According to PET-OMAD-S (machine-learned potential), tetragonal Zr2N in P42/mnm (+3.6% uniaxial deformation along [001]) has an average volume per atom of 15.9 Å3/atom.
In experiments on Ni2In (P63/mmc) at ambient pressure, the volume is 13.56 Å³/atom (diffraction). At the revTPSS level, hexagonal Ni2In in P63/mmc (under 6 GPa pressure) shows an average volume per atom of 13.0 Å3/atom.
According to DFT (PBEsol), Sc4In3N7 in R-3m (R-3m order with 43% unlike pairs) has an average volume per atom of 11.9 Å3/atom.
At the DFT (PBE) level, rhombohedral Y2Ni3PCl in R3m (+2% uniaxial deformation along [0001]) shows an average volume per atom of 17.7 Å3/atom.
In the lab, Sn (I41/amd) shows a volume of 27.06 Å³/atom (298 K, diffraction). According to GFN1-xTB (tight binding), Sn in P63/mmc has an average volume per atom of 34.5 Å3/atom.
At the DFT (r2SCAN) level, Ta2NbSi6 in C222 shows an average volume per atom of 14.5 Å3/atom.
At the SevenNet-l3i5+D3(BJ) (machine-learned potential) level, trigonal ZnB2I8 in P-3m1 shows an average volume per atom of 37.5 Å3/atom.
At the BLYP level, orthorhombic Nb2VN3 in Immm shows an average volume per atom of 10.7 Å3/atom.
According to DFT (PBEsol), CdCoF4 in Cmmm has an average volume per atom of 13.3 Å3/atom.
According to PET-OMAD-S+D3(BJ) (machine-learned potential), triclinic HfTiBr5Cl3 in P1 (biaxial ε∥ = -1.5%, (001) plane) has an average volume per atom of 26.3 Å3/atom.
Experiment gives NbN (P-6m2) a volume of 10.44 Å³/atom (diffraction). According to DFT (PBE), WC-type NbN in P-6m2 has an average volume per atom of 10.9 Å3/atom.
According to PET-MAD-S 1.6 (machine-learned potential), tetragonal Sr2HfSnSe6 in P4/mmm (under 2.5 GPa pressure) has an average volume per atom of 27.3 Å3/atom.
According to DFT (LDA), hexagonal B6N5P in P-62m has an average volume per atom of 9.7 Å3/atom.
Experiment gives AgBiS2 (P-3m1) a volume of 22.79 Å³/atom (diffraction). According to DFT (PBE), AgBiS2 in R-3m has an average volume per atom of 29.4 Å3/atom.
In the lab, Ba3Sn2As4 (P21/c) shows a volume of 32.65 Å³/atom (diffraction). According to DFT (LDA), monoclinic Ba3Sn2As4 in P21/c has an average volume per atom of 31.5 Å3/atom.
According to DFT (LDA), rhombohedral BiIn3O6 in R3 (biaxial ε∥ = -1%, (0001) plane) has an average volume per atom of 13.3 Å3/atom.